Calculated properties

* Cd1 Na2 O4 Sn1 (space group #82): TASK mean electron effective mass 0.45 electron masses
* Ba1 Mg3 O5 Sr1 (space group #44): DFT (PBEsol) mean electronic relative permittivity 3.974, long-wavelength refractive index (mean over directions) 1.994
* MgZn3Se3Te (space group P3m1): PET-MAD-S 1.6 (machine-learned potential) elastic constant C44 19.72 GPa, Poisson's ratio (Hill average) 0.305, longitudinal speed of sound in a polycrystal 4.176 km/s, transverse speed of sound in a polycrystal 2.213 km/s, elastic Debye temperature 251.6 K
* Al1 Ga4 Lu1 P6 (space group #156): DFT (PBEsol) mean electronic relative permittivity 10.22, long-wavelength refractive index (mean over directions) 3.198
* Pd1 Ta5 (space group #65): DFT-LDA computed band gap 0.00 eV
* rock-salt TiC (space group Fm-3m), +1% uniaxial strain along [111]: DFT (PBEsol) (remark: without LO-TO splitting) highest zone-center phonon frequency 545 cm⁻¹
* Ba2 La1 O6 Ta1 (space group #148): B1WC computed band gap 5.04 eV
* Hf1 In1 Ti2 (space group #123): DFT (PBEsol) elastic constant C33 158.0 GPa, elastic constant C44 80.77 GPa, Drude plasma energy (mean over directions) 3.325 eV, Drude plasma energy (in the basal plane) 3.225 eV, Drude plasma energy (along c) 3.518 eV, resistivity times mean free path, ρλ (mean over directions) 13.72 10⁻¹⁶ Ω m²
* Cs3 Cu1 Rb2 Sb2 (space group #166), [0001]–[11-20] shear strain: +4.5%: DFT (PBEsol) lowest optical phonon at the zone centre (negative if imaginary) 31.70 cm⁻¹, mean electronic relative permittivity 7.230, long-wavelength refractive index (mean over directions) 2.689
* Br2 Hg1 I2 Li2 (space group #1): evGW@r2SCAN computed band gap 4.96 eV
* Hf1 Zr2 (space group #191), ε_biax = -0.5% in the (0001) plane: HSE03 (remark: without LO-TO splitting) highest zone-center phonon frequency 156 cm⁻¹
* Ge1 Sb1 Te3 (space group #160), -1.6% [1-100] uniaxial strain: optB88-vdW density of states within about 0.2 eV of the Fermi level 0.567 states/eV per atom, energy relative to the unstrained cell 0.911 meV/atom, uniaxial stress, positive in tension -0.574 GPa
* PdAlF6 (space group C2/m): vdW-DF3-opt2 formation energy -2.33 eV per atom
* As2 Cu1 Ga3 Te2 (space group #115): DFT (r2SCAN) (remark: without LO-TO splitting) highest zone-center phonon frequency 258 cm⁻¹
* Al4O4I3Br (space group Cm): r2SCAN+D3(BJ) density 4.596 g/cm³, mean distance to the nearest neighbour 2.154 Å, lattice constant a 18.80 Å, lattice constant b 3.679 Å, lattice constant c 6.627 Å, β of the conventional cell 94.23 °
* L12 VPd3: optB88-vdW (remark: not the ground state; doubtful) net magnetic moment 0.32 μB per atom
* C2 La3 (space group #164): DFT (PBEsol) (remark: without LO-TO splitting) highest zone-center phonon frequency 459 cm⁻¹
* In3 Y1 (space group #194): DFT (r2SCAN) resistivity at 300 K 37.6 μΩ cm [expt.: In3 Y1 (Pm-3m): resistivity 8 μΩ cm (single crystal, 295 K, four-wire resistance)]
* ordered TiS0.4Se1.2Te0.4 (space group #156): rVV10 (remark: without LO-TO splitting) highest zone-center phonon frequency 339 cm⁻¹
* As1 Cs1 Zn1 (space group #194): DFT (PBEsol) formation energy -0.41 eV per atom
* Y5Ta2O12 (space group C2/m): DFT (r2SCAN) mean distance from Y to its 6 nearest neighbours 2.326 Å
* Bi1 Cs1 Na2 (space group #166): DFT (PBEsol) lowest optical phonon at the zone centre (negative if imaginary) 25.63 cm⁻¹
* N2 Te1 Zr2 (space group #194): revTPSS formation energy -1.49 eV per atom
* Ag2 P4 Sr3 Zn2 (space group #164): PET-OMat-S (machine-learned potential) lowest optical phonon at the zone centre (negative if imaginary) 47.71 cm⁻¹
* Re1 S8 Ti1 V2 (space group #25): r2SCAN+D3(BJ) net magnetic moment 0.10 μB per atom
* Be3 Hg1 S4 (space group #65): hybrid DFT (HSE06) (remark: doubtful) computed smallest direct gap 0.747 eV
* NbCd2 (space group P6/mmm): DFT (PBEsol) elastic constant C13 92.43 GPa, elastic constant C33 155.9 GPa, elastic constant C44 58.04 GPa, Drude plasma energy (mean over directions) 3.451 eV, Drude plasma energy (in the basal plane) 2.731 eV, Drude plasma energy (along c) 4.562 eV
* Ba1 Ca3 Pd1 (space group #107): hybrid DFT (HSE06) volume 40.9 Å³ per atom
* Cu1 Ir1 Nb2 (space group #123): WC density of states within about 0.2 eV of the Fermi level 0.959 states/eV per atom
* As1 Br1 Zn2 (space group #122): r2SCAN+D3(BJ) static dielectric constant 12.5
* Nb1 S2 (space group #194): rVV10 (remark: without LO-TO splitting) highest zone-center phonon frequency 389 cm⁻¹ [expt.: Nb1 S2 (3-layer polytype, R3m): highest zone-centre phonon 450 cm⁻¹ (Raman spectroscopy)]
* cubic InN, ε_biax = -2.4% in the (001) plane: DFT (r2SCAN) (remark: without LO-TO splitting) highest zone-center phonon frequency 488 cm⁻¹ [expt.: InN (F-43m): highest zone-centre phonon 457 cm⁻¹ (film, Raman scattering)]